crystal & space group & system & theory & remark & result & experiment \\
\hline
orthorhombic CN & Pnnm, No. 58 & under uniaxial strain of +0.5% in the [010] direction & WC & - & computed minimum vertical band gap 4.742 eV & - \\
rhombohedral LuAgSSe & R-3m, No. 166 & - & r²SCAN+D3(BJ) & - & computed minimum vertical band gap 1.992 eV & - \\
trigonal Ga5AlAs2Sb4 & P3m1, No. 156 & - & HSE06 hybrid DFT & - & computed minimum vertical band gap 0.228 eV & - \\
ceria (CeO2) & Fm-3m, No. 225 & ε = +2.4% along [110], all other strain components zero & Hartree-Fock & - & computed minimum vertical band gap 14.07 eV & unstrained CeO2 (fluorite, Fm-3m): smallest direct gap = 3.37 eV (powder, diffuse reflectance) \\
Cd6Hg2Se5Te3 & P3m1 & - & HSE06 hybrid DFT & - & computed minimum vertical band gap 0.380 eV; hole effective mass (harmonic mean over directions) 0.213 m_e & - \\
tetragonal BaLa2ZnSe5 & I4/mcm, No. 140 & - & B3LYP & - & computed minimum vertical band gap 2.206 eV & - \\
tetragonal MgCdS2 & P-4m2, No. 115 & -2.4% biaxial strain parallel to (001) & HSE06 hybrid DFT & - & computed minimum vertical band gap 3.009 eV & - \\
trigonal Fr2HfF6 & P-3m1, No. 164 & - & HSE06 hybrid DFT & - & computed minimum vertical band gap 8.970 eV; hole effective mass (harmonic mean over directions) 3.789 m_e & - \\
rhombohedral InGa2BP4 & R3m, No. 160 & +1% equibiaxial strain in (0001), other strain components zero & HISS & - & computed minimum vertical band gap 1.226 eV; strain energy per atom 2.663 meV/atom; avg. in-plane stress (+ = tension) 2.189 GPa & - \\
monoclinic InSe & - & - & TASK & - & computed minimum vertical band gap 2.117 eV & InSe (layered): smallest direct gap = 1.42 eV (optical) \\
orthorhombic Hf2PbGeO8 & Cmmm, No. 65 & - & DD-PBE0 & - & computed minimum vertical band gap 2.823 eV & - \\
orthorhombic Al2In2PAsSb2 & Fmm2, No. 42 & under uniaxial strain of -2% in the [100] direction & r2SCAN meta-GGA & - & computed minimum vertical band gap 0.469 eV & - \\
Sc3Y2GaN6 & P3m1 & on the lattice of Sc3In2GaN6 & DFT (PBEsol) & - & computed minimum vertical band gap 2.438 eV & - \\
K2BaMo2O8 & R-3m & +1% uniaxial strain along [1-100] & HSE06 hybrid DFT & - & computed minimum vertical band gap 6.133 eV & - \\
rhombohedral BaSrTe2O6 & R-3, No. 148 & - & HISS & - & computed minimum vertical band gap 5.785 eV; hole effective mass (harmonic mean over directions) 1.908 m_e; G_H 22.76 GPa; VRH Young's modulus 59.19 GPa; elastic tensor component C11 106.1 GPa; elastic tensor component C12 42.50 GPa & - \\
Li2Te & P4/nmm & - & HSE06 hybrid DFT & - & computed minimum vertical band gap 3.101 eV & - \\
trigonal NaLiBe2P2 & P-3m1, No. 164 & - & HSE12s & - & computed minimum vertical band gap 2.687 eV & - \\
orthorhombic Mg3V2O8 & Cmce, No. 64 & - & PBEsol+U & - & computed minimum vertical band gap 3.643 eV & optical gap = 3.85 eV (fundamental absorption boundary, optical absorption) \\
tetragonal YGaO2S & P4mm, No. 99 & - & DFT-LDA & - & computed minimum vertical band gap 1.867 eV & - \\
orthorhombic Rb2PdSe2 & Immm, No. 71 & - & GW (G0W0@r²SCAN) & - & computed minimum vertical band gap 2.733 eV & - \\
tetragonal La2Zr2O5Te2 & I4/mmm, No. 139 & pressure: 6 GPa & r2SCAN meta-GGA & - & computed minimum vertical band gap 1.060 eV & - \\
trigonal Mg2CdZn3O6 & P3m1, No. 156 & - & HSE06 hybrid DFT & - & computed minimum vertical band gap 3.000 eV & - \\
ScAlO3 & P21/m & -3% biaxial strain in the (100) plane & HSE06 hybrid DFT & - & computed minimum vertical band gap 6.840 eV & - \\
monoclinic Y2Se3 & C2/m, No. 12 & +1.5% biaxial strain parallel to (001) & EV93 & - & computed minimum vertical band gap 1.994 eV & - \\
monoclinic Sc2S3 & C2/m, No. 12 & under uniaxial strain of -1.5% in the [010] direction & r2SCAN meta-GGA & - & computed minimum vertical band gap 1.627 eV & unstrained Sc2S3 (Fddd): band gap = 2.78 eV \\
tetragonal LiZn2GaO4 & I-42m, No. 121 & keeping the LiZn2AlO4 lattice & evGW0@PBEsol & - & computed minimum vertical band gap 4.130 eV & - \\
Ta3N5 & Cmcm & - & AM05 & - & computed minimum vertical band gap 1.405 eV & - \\
monoclinic Cu2CdIn2Se3S2 & Cm, No. 8 & - & DFT-LDA & doubtful: the gap is so narrow that the bands may be crossed or inverted & computed minimum vertical band gap 0.053 eV & - \\
orthorhombic B5N3PAs & Imm2, No. 44 & - & HSE06 hybrid DFT & - & computed minimum vertical band gap 1.167 eV & - \\
scheelite-type YVO4 & - & -3% biaxial strain parallel to (100) & HSE06 hybrid DFT & - & computed minimum vertical band gap 4.266 eV & unstrained YVO4 (zircon, I41/amd): band gap = 3.8 eV (single crystal, optical absorption and reflectance) \\
monoclinic Sn3GeTe4 & Pm, No. 6 & - & rVV10 & - & computed minimum vertical band gap 0.428 eV & - \\
β-GaN & - & +2.4% equibiaxial strain in (110), other strain components zero & HSE12s & - & computed minimum vertical band gap 2.758 eV & unstrained GaN (zincblende, F-43m): band gap = 3.3 eV (direct) \\